{"formula": "rhombohedral ordered Ga0.25Al0.75P0.75As0.25", "sg": "R3m", "xc": "PET-MAD-S 1.6+D3(BJ) (machine-learned potential)", "cell volume per atom [Å³ per atom]": 20.7}
{"formula": "monoclinic ordered Ge0.5Sn0.5SiHfN4", "sg": "Pm", "xc": "DFT-PBEsol", "cell volume per atom [Å³ per atom]": 13.8}
{"formula": "Ni", "sg": "Fm-3m", "xc": "DFT-r2SCAN", "cell volume per atom [Å³ per atom]": 10.5, "expt.": "volume 10.94 Å³/atom (293 K, diffraction)"}
{"formula": "Ca6N2BiSb", "sg": "Fm-3m", "xc": "optB88-vdW", "cell volume per atom [Å³ per atom]": 23.3}
{"formula": "Pt2SSe3", "sg": "P2/m", "xc": "DFT (LDA)", "cell volume per atom [Å³ per atom]": 19.2}
{"formula": "orthorhombic Ta1 W1", "sg": "Cmmm", "xc": "DFT-PBE", "cell volume per atom [Å³ per atom]": 16.9}
{"formula": "tetragonal N5 Sc4 Y1", "sg": "I4/mmm", "xc": "PET-OMat-S (machine-learned potential)", "cell volume per atom [Å³ per atom]": 12.2}
{"formula": "orthorhombic ordered Hf0.25Ti0.75N", "sg": "Cmmm", "xc": "DFT-PBE", "cell volume per atom [Å³ per atom]": 10.2}